First-principles data

compound, symmetry, case, theory, remark, result, experimental value
In5P3Bi2, I-4m2, -, DFT (PBEsol), without LO-TO splitting, top zone-centre optical mode 288 cm-1, -
V4Fe3AgO12, R-3, -, PBE+U, -, lattice parameter along the a axis 10.52 angstrom; lattice constant c 6.573 angstrom, -
YSc₂N₃, I4/mmm, "(001) biaxial strain, ε_∥ = +2.4%, ε_⊥ = 0", HSEsol, -, computed lowest direct band-gap energy E_dir 1.338 eV, -
Li₂TaNbAs₂Cl₂, P6̄m2, -, PBE+D3(BJ), -, mass per unit volume 6.480 g/cc; average nearest-neighbor distance ⟨d_NN⟩ 2.581 angstrom; lattice parameter along the a axis 3.195 angstrom; lattice constant c 44.23 angstrom; average nearest-neighbor distance at the 6-coordinate As site 2.601 angstrom, -
Ni₃Cu₃Sn₂, Pm, "+2% uniaxial deformation along [100], cell otherwise fixed", DFT (r2SCAN), -, electronic DOS in a window of about ±0.2 eV centered on the Fermi energy 0.487 states/eV per atom; strain energy per atom 3.260 meV atom⁻¹; applied uniaxial stress (σ > 0 for tension) 3.792 GPa, -
BaPbTeSe, R3m, under uniaxial strain of +1% in the [0001] direction, DFT (PBE), -, strain energy per atom 0.370 meV atom⁻¹; applied uniaxial stress (σ > 0 for tension) 0.344 GPa, -
PtPd₃Ge₄, Pm, -, DFT (PBE), -, V/N 16.9 Å^3/atom, -
CoPtNi₂, Cmmm, -, PET-OMat-S (machine-learned potential), without LO-TO splitting, top zone-centre optical mode 267 cm-1, -
ordered GaTe₀.₅S₀.₅, Ima2, ε_biax = +0.75% in the (001) plane, DFT (PBE), -, d_max from S to its first coordination shell 2.338 angstrom; strain perpendicular to the (001) plane -1.388 %, -
BiSbTe₃, R3m, -, PBE+D3(BJ), without LO-TO splitting, top zone-centre optical mode 158 cm-1, "BiSbTe3 (alloy, R-3m): highest zone-centre phonon 155.5 cm⁻¹ (Raman)"
AuCuSnBi, P2/m, under uniaxial strain of +1.6% in the [010] direction, MACE-MPA-0 (machine-learned potential), -, V/N 23.0 Å^3/atom, -
magnesium silicon arsenide, Pna2₁, -, PBE+D3(BJ), -, effective mass of electrons 0.40 m₀, -
ZnHgSSe, Pmm2, ε_biax = +3% in the (001) plane, DFT (r2SCAN), -, d_max from Zn to its first coordination shell 2.477 angstrom; strain perpendicular to the (001) plane -4.076 %, -
bcc elemental sodium, -, -, DFT (r2SCAN), -, elastic stiffness c44 6.27 GPa; Poisson's ratio (Voigt–Reuss–Hill average) 0.335, "C44 4.2 GPa (cubic, single crystal, 298 K, adiabatic), Poisson's ratio 0.34"
ordered Cd₀.₅Zn₀.₅Se, R3m, ε_biax = +3% in the (0001) plane, DFT (PBEsol), -, lowest optical phonon frequency at Γ (imaginary shown as negative) 42.27 cm-1, -
Pt₃Cd₃Ge₂, Pmm2, -, DFT (PBEsol), -, mass per unit volume 12.31 g/cc; average nearest-neighbor distance ⟨d_NN⟩ 2.649 angstrom; lattice parameter along the a axis 4.000 angstrom; unit-cell edge length b 6.817 angstrom; lattice constant c 5.281 angstrom; first-shell ⟨d⟩ at the Ge site 2.937 angstrom, -
HfTi2NbSi8, Pm, -, rVV10, doubtful: it includes the strain energy of another functional's geometry, formation energy from the elements -0.38 eV/atom, -
BaSrMg₄Bi₄, P3̄m1, "+2.4% uniaxial deformation along [11̄00], cell otherwise fixed", DFT (PBEsol), doubtful: the gap is so narrow that the bands may be inverted, effective mass of electrons 0.03 m₀, -
YScInN₃, P3m1, ε_biax = +1.6% in the (101̄0) plane, DFT (PBEsol), -, "strain energy per atom 6.960 meV atom⁻¹; average in-plane normal stress (+ tensile, − compressive) 5.538 GPa", -
8H-SiC, P63mc, "+3% biaxial strain in the (10-10) plane, other dimensions held", DFT (PBEsol), -, computed lowest direct band-gap energy E_dir 2.678 eV, "unstrained SiC (cubic, F-43m): smallest direct gap 6.0 eV (300 K)"
V₂Al₅, P4/mbm, "(001) biaxial strain, ε_∥ = +1%, ε_⊥ = 0", DFT (PBEsol), -, computed band gap 0.00 eV, -
MgLu₂O₄, I4/mmm, at a pressure of 1.5 GPa, DFT (PBE), -, V/N 11.8 Å^3/atom, -
ordered NiP₀.₅As₀.₅, P6̄m2, ε_biax = +1% in the (0001) plane, PET-OMAD-S (machine-learned potential), -, "strain energy per atom 1.945 meV atom⁻¹; average in-plane normal stress (+ tensile, − compressive) 2.347 GPa", -
RuTl₂, I4₁/amd, -, WC, -, electronic DOS in a window of about ±0.2 eV centered on the Fermi energy 0.675 states/eV per atom, -